Compound	Space group	lab value	Theory	Volume [Å³ per atom]
NbW	P2$_{1}$/m	-	DFT (PBE)	17
HfTi$_{2}$ZrS$_{8}$	P2/m	-	DFT (LDA)	19
orthorhombic ZrRuP	-	-	r2SCAN+rVV10	15
TaMo$_{2}$SnSe$_{6}$S$_{2}$	P$\bar{6}$m2	-	PBE+D3(BJ)	21
NbAsP	Cm	-	DFT (PBEsol)	17
ScGaAl6N8	P1	-	PET-OMAD-S (machine-learned potential)	11
Ba2Sr2Hf3ZrO12	P-1	-	DFT (r2SCAN)	14
BAlN2	P3m1	-	PBE+D4	8
Y$_{4}$MgZnS$_{8}$	F$\bar{4}$3m	-	PET-OMat-S+D3(BJ) (machine-learned potential)	24
niccolite (NiAs)	-	volume 14.07 Å³/atom (diffraction)	MACE-MPA-0 (machine-learned potential)	15
Mg6GaAl3O12	Cm	-	DFT (PBE)	11
ScTaAl2	Pmn21	-	DFT (PBE)	19
IrO2	P42/mnm	volume 10.68 Å³/atom (diffraction)	DFT (PBEsol)	11
half-Heusler TiPtGe	-	-	DFT (r2SCAN)	18
Sn$_{2}$GeSi$_{3}$N$_{8}$	Pm	-	MACE-MPA-0 (machine-learned potential)	13
TiTaSi$_{4}$	C2/m	-	PET-MAD-S 1.6 (machine-learned potential)	14